Compound & Space group & System & experiment & Functional & Remark & Result \\
\hline
GeO$_8$Pb$_2$Si & Cmm2 & - & - & PET-MAD-S 1.6 (machine-learned potential) & - & volume 11.1 Å^3/atom \\
aluminum antimonide (AlSb) & Cmcm & -3% strain applied along the [010] axis & unstrained AlSb (sphalerite, F-43m): density = 4.218 g/cm³ & PBEsol & - & a 5.613 Å; unit-cell edge length b 6.124 Å; lattice constant c 5.271 Å; crystal density 5.453 g/cm3; average nearest-neighbor distance ⟨d$_{NN}$⟩ 2.788 Å; shortest Sb–neighbor distance in the first coordination shell 2.788 Å \\
Al$_3$AsSb$_2$ & Imm2 & - & - & revPBE+D3(BJ) & - & enthalpy of formation -0.10 eV atom⁻¹ \\
titanium orthosilicate (TiSiO$_4$) & Ima2 & - & - & PBEsol & doubtful & directionally averaged hole effective mass (harmonic mean) 2.056 m0 \\
C$_7$GeSi$_6$ & R3m & - & - & B3LYP & - & calculated lowest direct band-gap energy E$_{dir}$ 4.762 eV \\
calcium copper oxychloride (Ca$_2$CuO$_2$Cl$_2$) & I4/mmm & +2% equibiaxial strain in (001), other strain components zero & - & MS2 & - & average DOS within approximately ±0.2 eV of the Fermi level 0.120 states/eV per atom \\
tungsten disulphide (WS$_2$) & - & two-dimensional (2D) nanosheet, ΔL/L$_0$ = +2% along the in-plane direction orthogonal to a shortest lattice vector, other dimensions clamped & - & HSE06@PBE & - & calculated electronic band gap 2.33 eV \\
AgCl$_4$In & C2/m & ε$_{biax}$ = +1.5% in the (100) plane & - & r2SCAN & - & calculated electronic band gap 2.17 eV \\
rutile (titania) & - & - & C44 = 123.9 GPa (rutile, single crystal), Poisson's ratio = 0.29 (rutile, isotropic polycrystalline average) & CHGNet 0.3.0 (machine-learned potential) & - & elastic stiffness constant C$_{44}$ 92.00 GPa; VRH Poisson's ratio 0.300 \\
Cl$_2$N$_2$SnZr & - & two-dimensional (2D) nanosheet, in-plane strain: -2%, biaxial & - & HSE06@PBE & - & calculated electronic band gap 2.68 eV \\
LiAlBr4 & - & sheet & - & PBEsol & - & mean 2D Young's modulus 31.00 N/m \\
N$_6$Nb$_5$Zr & Cmmm & - & - & r2SCAN & - & volume 11.0 Å^3/atom \\
AuIn2 & Fm-3m & - & volume = 22.91 Å³/atom (diffraction) & PBE & - & volume 24.9 Å^3/atom \\
Ba$_2$O$_6$SnTi & Fm$\bar{3}$m & - & - & HSE06 & - & calculated electronic band gap 4.23 eV \\
yttrium nickel borocarbide (YNi$_2$B$_2$C) & I4/mmm & - & - & rSCAN & - & average DOS within approximately ±0.2 eV of the Fermi level 0.474 states/eV per atom \\
MgZnO2 & R-3m & -2% uniaxial strain along [1-100] & - & rigid-ion Morse (force field) & - & minimum optical phonon frequency ω$_{min}$ at the Γ point (imaginary modes negative) 192.4 cm⁻¹ \\